Computed values

Q: What does DFT (r2SCAN) give for rhodium orthovanadate in Cmcm, no. 63?
A: The bandgap pressure coefficient α<sub>P</sub> is 2.0 meV/GPa, the calculated V(dE_g/dV) is -0.20 eV and the incompressibility K is 100 GPa.

Task: estimate the DFT (r2SCAN) result for Ca3(PO4)2 in Amm2.
Answer: bandgap pressure coefficient α<sub>P</sub> 46.8 meV/GPa, calculated V(dE_g/dV) -4.05 eV, calculated V(∂E<sub>g</sub>^dir/∂V) -4.19 eV and incompressibility K 86.7 GPa
In experiments on Ca3(PO4)2 (R-3m), the bulk modulus is 100.2 GPa (powder, 300 K, synchrotron XRD in diamond-anvil cell to 40 GPa).

Q: What does DFT (r2SCAN) give for Pb<sub>6</sub>B<sub>10</sub>O<sub>21</sub> in P-1, no. 2?
A: The bandgap pressure coefficient α<sub>P</sub> is 33.8 meV/GPa, the calculated V(dE_g/dV) is -1.15 eV, the calculated V(∂E<sub>g</sub>^dir/∂V) is -0.29 eV and the incompressibility K is 34.0 GPa.

Q: What does DFT (r2SCAN) give for Sn<sub>2</sub>Ag<sub>3</sub>Ge<sub>3</sub>P<sub>6</sub> in I-43m, no. 217?
A: The bandgap pressure coefficient α<sub>P</sub> is -25.4 meV/GPa, the calculated V(dE_g/dV) is 1.78 eV, the calculated V(∂E<sub>g</sub>^dir/∂V) is 1.89 eV and the incompressibility K is 70.0 GPa.